SrCa2PbS4 (space group Imma, orthorhombic) / hybrid DFT (HSE06) / theoretical band gap Eg 3.19 eV
LaSi3N5 (space group P212121, orthorhombic) / hybrid DFT (HSE06) / theoretical band gap Eg 4.72 eV [experiment: optical gap 4.5 eV (as the onset of absorption, at an unstated temperature, by diffuse reflectance)]
BiMg2VO6 (space group Cmcm) / hybrid DFT (HSE06) / theoretical band gap Eg 4.69 eV
La4PNSe2 (space group P2/m, monoclinic) / hybrid DFT (HSE06) / theoretical band gap Eg 0.00 eV
LaAuN (space group P4/nmm, tetragonal) / DFT (r2SCAN) / theoretical band gap Eg 0.00 eV
Pr7BBr12 (space group R-3, rhombohedral) / r2SCAN+rVV10 (remark: 4f levels left out) / theoretical band gap Eg 0.00 eV
BiGa2SbO8 (space group Cmmm, orthorhombic) / hybrid DFT (HSE06) / theoretical band gap Eg 1.64 eV
LaMnB4 (space group Pbam, orthorhombic) / DFT (r2SCAN) / theoretical band gap Eg 0.00 eV